Simulation summary

* Sc3GaGe [Pm-3m]: DFT (PBE) cell volume per atom 25 A^3/atom
* BiOF [Fddd]: SevenNet-l3i5+D3(BJ) (machine-learned potential) cell volume per atom 16 A^3/atom; vs experiment: BiOF (P4/nmm): volume 14.57 Å³/atom (diffraction)